r2SCAN run on tetragonal SrTiO3 (I4/mcm) finished: atomic volume = 11.9 Å^3/atom [measured: volume = 11.84 Å³/atom (diffraction)]
PET-OMat-S (machine-learned potential) run on Co2 Fe3 Ni1 (P4/mmm), -3% (001) biaxial strain finished: atomic volume = 11.4 Å^3/atom
PBEsol run on Ag1 In1 (Imma) finished: atomic volume = 20.2 Å^3/atom
PBE+U run on Cd3 Cr1 O6 Rh1 (R3̄c) finished: calculated gap between occupied and unoccupied bands at the sampled k-points (may overestimate the band gap, reported as 0 below 0.1 eV) = 0.12 eV
PET-OMat-S+D3(BJ) (machine-learned potential) run on fluorite TiO₂ (Fm3̄m) finished: energy difference ΔE with respect to the P42/nmc phase = 153.2 meV atom⁻¹
rVV10 run on hexagonal GeSb₄Te₇, -2.4% (0001) biaxial strain finished: calculated bandgap = 0.22 eV [measured: GeSb4Te7 (amorphous): optical gap = 0.5 eV (film, optical transmission)]
r2SCAN run on Co1 Mo2 Ni1 (P3m1), in the Mo₂RuCo lattice finished: net magnetic moment μ = 0.43 Bohr magnetons per atom
PBEsol run on HfGeSi2O8 (Pmmm) finished: formation energy per atom = -2.59 eV atom⁻¹
PET-MAD-S 1.6 (machine-learned potential) run on C1 Si1 Ta2 (R3̄m) finished: G_H = 81.72 GPa, VRH-averaged elastic modulus E = 216.6 GPa, elastic stiffness c11 = 291.7 GPa, elastic stiffness c12 = 133.2 GPa, elastic stiffness c13 = 169.2 GPa, elastic stiffness c33 = 355.4 GPa
HSE06@PBE run on alpha-Sb₂O₃ finished: calculated min. direct gap = 4.212 eV [measured: Sb2O3 (Pccn): band gap = 3.32 eV (powder, UV-Vis diffuse reflectance)]
rigid-ion Morse (force field) run on Ba1 O6 Sr1 Zr2 (Pmm2), uniaxial strain ∥ [010]: -1% (remark: doubtful) finished: atomic volume = 14.5 Å^3/atom
PBEsol run on Au1 Pb2 Sn2 (Ccc2), -1% (001) biaxial strain finished: atomic volume = 26.4 Å^3/atom